DFT results

Na2ZnSn2S6 (Fdd2) / r2SCAN / ΔEf: -0.85 eV per atom
CsCl-type thallium iodide (Pm-3m, #221) / HSE06 / computed bandgap energy: 2.43 eV [measured: TlI (Cmcm): band gap = 2.8 eV]
Heusler Pd2HfAl (Fm-3m) / revPBE / unit cell dimension a: 6.466 Å [measured: a = 6.376 Å (L2_1 Heusler, polycrystal, powder XRD)]
intermetallic Fe2MnGa (Fm-3m, #225) / AM05 / computed bandgap energy: 0.00 eV
Eu3In2P4 (Pnnm) / revPBE / unit cell dimension a: 6.721 Å / b-axis length: 16.111 Å / lattice parameter c: 4.334 Å [measured: a = 6.699, b = 16.097, c = 4.271 Å (90 K, diffraction, on the paper's own axes)]
VAlTe2O8 (P2_1/c, #14) / BEEF-vdW / unit cell dimension a: 8.419 Å / b-axis length: 4.898 Å / lattice parameter c: 17.930 Å / β angle: 112.31 degrees [measured: a = 7.935 Å (298 K, X-ray diffraction, on the paper's own axes)]
intermetallic BaSn5 (P6/mmm, #191) / r2SCAN+rVV10 / cohesive energy E_coh: 3.59 eV per atom
CdNa2Ge2S6 (Cc, #9) / r2SCAN+D4 / computed bandgap energy: 2.82 eV
hexagonal GaPtMn / RPBE (remark: in its own antiferromagnetic order) / magnetic moment: 0.00 μB per atom [measured: net moment = 1.1 μB/atom (saturated by a field of about 0.5 T along c, from 2 to 50 K, by magnetometry, on a single crystal)]
alpha-beryllium bromide / PBE0 / unit cell dimension a: 6.454 Å / b-axis length: 11.825 Å / lattice parameter c: 5.561 Å [measured: a = 5.569, b = 10.405, c = 5.543 Å (diffraction, on the paper's own axes)]
hexagonal tantalum diboride / r2SCANh / unit cell dimension a: 3.092 Å / lattice parameter c: 3.284 Å [measured: a = 3.078, c = 3.265 Å (AlB2 type)]
monoclinic gallium telluride (C2/m, #12) / rVV10 / longitudinal elastic wave velocity: 2.96 km s⁻¹ / shear wave velocity: 1.68 km s⁻¹ / Debye temperature θD: 169 K [measured: Debye temperature = 158 K (monoclinic)]
B1 chromium nitride / r2SCAN+D3 / computed direct band gap: 0.64 eV
orthorhombic lanthanum gallate (Pnma, #62), based on the r2SCAN crystal structure / G0W0@r2SCAN, plus r2SCAN's shift by spin-orbit coupling / computed bandgap energy: 5.86 eV [measured: band gap = 4.4 eV (orthorhombic perovskite)]
intermetallic Co2FeGa (Fm-3m, #225) / HSE06 / unit cell dimension a: 5.786 Å [measured: a = 5.737 Å (298 K)]
PbFeO4B (Pnma, #62) / HSE06 / unit cell dimension a: 7.299 Å / b-axis length: 5.995 Å / lattice parameter c: 8.215 Å [measured: a = 7.009, b = 5.941, c = 8.334 Å (293 K, diffraction, on the paper's own axes)]